Within LAK, Sb2B3N5 [R3m] (+2% uniaxial strain along [0001]) is found to have a calculated band-gap energy of 0.00 eV.

Ni8FeMn7 [#69] (uniaxial [100] strain of +1%) was studied in PBE, where its calculated band-gap energy equals 0.00 eV.

NaCrO2 [C2/m] (-4.5% biaxial strain in the (001) plane) was studied in LDA, where its calculated band-gap energy equals 1.13 eV.

Within HSE06, a freestanding sheet of BiSbSe2Te is found to have a calculated band-gap energy of 1.23 eV.

Experimentally, PbSeO4 (P21/c) has a band gap of 4.3 eV (powder, diffuse reflectance). PbSeO4 [C2/c] was studied in HSE06@PBE, where its calculated band-gap energy equals 4.67 eV.

BiAlO3 [R3m] (+1.5% biaxial strain in the (0001) plane) was studied in PBE0@PBE, where its calculated band-gap energy equals 4.77 eV.

MoSTe [#160] was studied in PBE0, where its calculated band-gap energy equals 1.42 eV.

Within PBEsol, ordered Hf0.5Zr0.5O2 [#7] ((001) in-plane biaxial strain of -0.8%) is found to have a calculated band-gap energy of 3.96 eV.

As measured, Sr2MgMoO6 (I4/m) has a band gap of 2.7 eV (powder, diffuse reflectance). Sr2MgMoO6 [I4/m] was studied in LDA, where its calculated band-gap energy equals 2.22 eV.

Experimentally, SiO2 (P3121) has a band gap of 9.0 eV (quartz, approximate). alpha-quartz SiO2 [#152] was studied in HSE06@PBE, where its calculated band-gap energy equals 7.67 eV.

When In0.5Ga0.5P (alloy, F-43m) is measured, the band gap is 1.9 eV (295 K). ordered In0.5Ga0.5P [#156] was studied in PBE0@PBE, where its calculated band-gap energy equals 2.13 eV.

Experiment gives ZrB12 (Fm-3m) a band gap of 0 eV (a metal, no gap). Within RPBE, ZrB12 [#225] is found to have a calculated band-gap energy of 0.00 eV.